First-principles data

- SnHfS4 [P-3m1], ε_[11-20] = -1.6%, uniaxial: r2SCAN+D3(BJ) cell volume per atom 22.4 A^3/atom
- AlMo3 [Immm]: DFT (PBE) theoretical E_g 0.00 eV [lab value: AlMo3 (Pm-3n): band gap = 0 eV (a metal, no gap)]
- SnSi3C4 [P-43m], (111) in-plane biaxial strain of -0.5%: GFN1-xTB (tight binding) (remark: doubtful) direction-averaged hole mass m_h (harmonic mean) 1.059 m₀
- TaSbO5 [Pm]: DFT (PBE) cell volume per atom 14.1 A^3/atom